Calculations on cristobalite-type germanium oxide (P41212) (under biaxial strain of +2% in the (001) plane) with HSEsol yield a calculated band gap of 4.84 eV. As measured, unstrained GeO2 (rutile, P42/mnm) has a band gap of 4.68 eV.

Calculations on MgS (magnesium monosulfide) (P63mc) with PBE0 yield a calculated band gap of 5.11 eV.

With HSE06@PBE, we obtain for ZnMg2CdTe4 (P-42m) (uniaxial strain ∥ [100]: +1%) a calculated band gap of 2.32 eV.

With GW (G0W0@PBE), we obtain for GaSc2N3 (P-3m1) (using the Sc2InN3 cell parameters) a calculated band gap of 1.85 eV.

Calculations on HCdOCl (P63mc) (+2.4% uniaxial strain along [11-20]) with GW (G0W0@PBE) yield a calculated band gap of 4.18 eV.

Calculations on Ca2SiO4 (P21/c) (-4.5% uniaxial strain along [100]) with PBE+D3(BJ) yield a calculated band gap of 4.98 eV.

With AM05, we obtain for Al6CoIr3 (P3m1) a calculated band gap of 0.00 eV.

Calculations on NbTa3N4O4 (Cm) with HSE06@PBE yield a calculated band gap of 3.38 eV.

With RPBE, we obtain for Ru2RbO6 (Fd-3m) a calculated band gap of 0.00 eV.

With PBE+D3, we obtain for Cd6S2SeTe3 (Cm) (under biaxial strain of -2% in the (001) plane) a calculated band gap of 0.56 eV.

With PBE, we obtain for AlIn4BN6 (P3m1) (under 4 GPa) a calculated band gap of 0.20 eV.

With LDA+U, we obtain for BaSrHfTiO6 (F-43m) (-2.4% biaxial strain in the (001) plane) a calculated band gap of 2.70 eV.

Calculations on FeNi (C2/m) (+1.5% biaxial strain parallel to (100), zero out-of-plane strain) with PBE yield a calculated band gap of 0.00 eV.

With RPBE, we obtain for 4H-ZnS (P63mc) a calculated band gap of 2.43 eV. In experiments on it, the band gap is 3.85 eV (4H).

With LDA, we obtain for Y5Sb3 (P63/mcm) (uniaxial strain ∥ [1-100]: +2%) a calculated band gap of 0.00 eV.

With rSCAN, we obtain for Ba2PSbTe6 (Fm-3m) a calculated band gap of 0.00 eV.

With HSE06@PBE, we obtain for a two-dimensional structure of Pb2Hg3SiCl18 a calculated band gap of 2.51 eV.

Calculations on YScGa4N6 (Cm) with GW (G0W0@PBE) yield a calculated band gap of 3.68 eV.

With HSE06, we obtain for Tl2Cs2Br3F3 (R3m) a calculated band gap of 2.85 eV.

Calculations on ZrAl2SrO6 (P4/mmm) with HSE06@PBE yield a calculated band gap of 3.63 eV.

Calculations on TiMn3O6 (R3) with PBE+rVV10L yield a calculated band gap of 0.39 eV.

With PBE0@PBE, we obtain for Sn4S5Se3 (Cm) (-1.5% biaxial strain in the (001) plane, other dimensions held) a calculated band gap of 1.83 eV. In experiments on unstrained SnS1.25Se0.75 (alloy, P-3m1), the optical gap is 1.71 eV (300 K, piezoreflectance).

With B3LYP, we obtain for Hg2CdMg2Se5 (I-4m2) a calculated band gap of 1.71 eV.

With B3LYP, we obtain for AlGaSc2N4 (P3m1) a calculated band gap of 4.46 eV.